DFT results

ZrPd14Bi [P4/mmm], neutral Pd vacancy (site 4 of 5), 32-atom cell, from the pure elements by MACE-MPA-0 (machine-learned potential) → defect formation energy 0.95 eV
In$_{3}$P$_{2}$Sb [Cm, #8] by MACE-MPA-0 (machine-learned potential) → atomic volume 29.4 Å³/atom
PbZnS$_{2}$ (lead zinc sulfide) [P3m1, #156], V$_{\mathrm{Pb}}^{×}$ (3-fold site), 32 atoms per supercell, pure elements as reference by rVV10 → defect formation energy 3.05 eV
Ti$_{2}$Rh$_{6}$B (titanium rhodium boride) [Fm-3m, #225] by SCAN+rVV10 → density of states within about 0.2 eV of the Fermi energy 0.532 states/eV per atom
Cs2NaFeCl6 double perovskite [Fm-3m] by r²SCAN → highest spin moment of any atom 4.072 μB [measured: ordered moment = 3.4 μB (for Fe, 1.5 K, neutron powder diffraction)]
cesium hexabromotungstate(IV) [Fm-3m, #225] by r²SCAN → density of states within about 0.2 eV of the Fermi energy 1.384 states/eV per atom
intermetallic Fe$_{4}$Pd$_{4}$Ni$_{5}$, (100)-oriented slab, thickness: approx. 9 Å, indexing: ordered cell, substitution: Co for outermost Fe by HISS (remark: doubtful: the cells may be in different spin or electronic states, so their differences needn't come from the stated change) → workfunction 4.37 eV
intermetallic Au$_{2}$Al [Cmc2$_{1}$, #36], (010) surface, film 4.4 angstroms in thickness by HSE (remark: doubtful: it includes the strain energy of another functional's geometry) → γ$_{surf}$ 1.04 J/m²
intermetallic Co$_{4}$PtNi$_{8}$ [C2/m, #12], (100) surface, film 7.8 angstroms in thickness by GGA-PBEsol → workfunction 4.54 eV
intermetallic Ti$_{2}$FeIn [P4/mmm, #123], (110) surface, film 4.1 angstroms in thickness by PBEsol+DMFT → maximum long-time d-shell magnetic moment in the paramagnetic phase 0.185 μB, largest instantaneous d-shell moment m$_{inst}$ 1.777 μB, quasiparticle mass enhancement factor m*/m$_{b}$ 1.209
RhTeCl, nanosheet by r²SCAN → theoretical widest DOS gap near the Fermi level E$_{F}$ 1.383 eV, theoretical gap between the highest occupied and lowest unoccupied levels 1.383 eV
PbTe$_{2}$ (lead telluride) [Pa-3, #205], (001) surface, film 15.3 angstroms in thickness by HSEsol (remark: doubtful: it includes the strain energy of another functional's geometry) → γ$_{surf}$ 0.16 J/m²
Sr$_{2}$ZnGeN [P2$_{1}$/m, #11], (010) surface, film 5.6 angstroms in thickness by optB88-vdW → workfunction 2.80 eV
intermetallic MnNi$_{6}$Zn [P-6m2, #187] by PBEsol+DMFT → maximum long-time d-shell magnetic moment in the paramagnetic phase 3.387 μB, largest instantaneous d-shell moment m$_{inst}$ 3.574 μB
CaAg2S2 [P-3m1] by PET-OMat-S (machine-learned potential) → atomic volume 21.0 Å³/atom
hexagonal yttria [P-3m1, #164], H$_{\mathrm{O}}$ (6-fold site), 11.1% H substitution by r²SCAN → unit-cell edge length a 3.709 Å, unit-cell parameter c 5.775 Å, average distance from the impurity site to the 6 nearest atoms 2.656 Å, volume change per atom 1.678 %
intermetallic Ba$_{2}$AgGa$_{3}$ [Fmmm, #69], K$_{\mathrm{Ba}}$ (next to 2 Ag and 10 Ga), 1 of 8 replaced by HSE → density of states within about 0.4 eV of the Fermi energy 0.542 states/eV per atom
Cr$_{3}$Si$_{4}$ (chromium silicide) [I4/mmm, #139], (110) surface, film 8.5 angstroms in thickness by r²SCAN → workfunction 4.45 eV
Zr2Al3 [Fdd2], (100) surface, 4.8 Å film by HSE → workfunction 3.88 eV
Hf$_{2}$Zr$_{2}$Ir$_{2}$CoNi [P-4m2, #115] by HSE12s → density of states within about 0.4 eV of the Fermi energy 0.411 states/eV per atom, spin polarisation in the vicinity of the Fermi level 25.46 %, highest spin moment of any atom 1.989 μB
Ge$_{2}$BiSb$_{3}$Te$_{8}$ [Pm, #6], nanosheet, layer number N = 1 by LAK → theoretical E$_{g}$ (direct) 0.676 eV
Zr6Ni2Si5Ge [P1], close pair by mBEEF (remark: doubtful: it includes the strain energy of another functional's geometry) → energy of the pair relative to the two isolated defects -0.018 eV
rock-salt HfC [Fm-3m], Ir substituting for Hf, 1 in 16 by PET-OMat-S (machine-learned potential) → ΔE$_{sub}$ 4.12 eV
Co3Sn2 [R-3m], neutral Sn vacancy (6-fold site), 30-atom cell by GGA-PBEsol → density of states within about 0.4 eV of the Fermi energy 1.289 states/eV per atom, spin polarisation in the vicinity of the Fermi level -45.58 %, M$_{tot}$ per cell 12.19 μB, highest spin moment of any atom 1.210 μB
Ta$_{2}$Se$_{3}$ (tantalum selenide) [P2$_{1}$/m, #11], (110) surface, film 11.9 angstroms in thickness by LDA → density of states within about 0.2 eV of the Fermi energy 0.296 states/eV per atom
La$_{3}$AgAl$_{3}$Ge$_{2}$ (lanthanum silver aluminum germanide) [P-62m, #189], (10-10) surface, film 6.3 angstroms in thickness by HSE → workfunction 2.58 eV
rubidium [I4/mmm, #139], (001) surface, film 5.3 angstroms in thickness by HSE → workfunction 1.93 eV [measured: Rb (phase not stated): work function = 2.16 eV (average of many determinations)]
Hf$_{4}$BN$_{2}$ [Cmcm, #63] by GGA-PBEsol (remark: doubtful: the average over energy may be far from the value at the Fermi level itself, and can even change the other way) → density of states within about 0.4 eV of the Fermi energy 0.380 states/eV per atom
Zr$_{3}$Ti$_{3}$Ta$_{2}$N$_{2}$ (zirconium titanium tantalum nitride) [Fmmm, #69] by r²SCAN → average distance from Zr to its 2 nearest neighbors 2.271 Å
Mg$_{2}$TaN$_{3}$ (magnesium tantalum nitride) [C2/c, #15], (110) surface, film 14.9 angstroms in thickness by HSEsol → theoretical band-gap energy 2.88 eV
Ga4Al2N3P3 [P2] by GGA-PBEsol → unit-cell edge length a 4.970 Å, lattice parameter b 4.943 Å, unit-cell parameter c 7.815 Å
LaCuCoP$_{2}$ (lanthanum copper cobalt phosphide) [I-4m2, #119], (100) surface, film 5.9 angstroms in thickness by rMS-RPBEl → workfunction 3.67 eV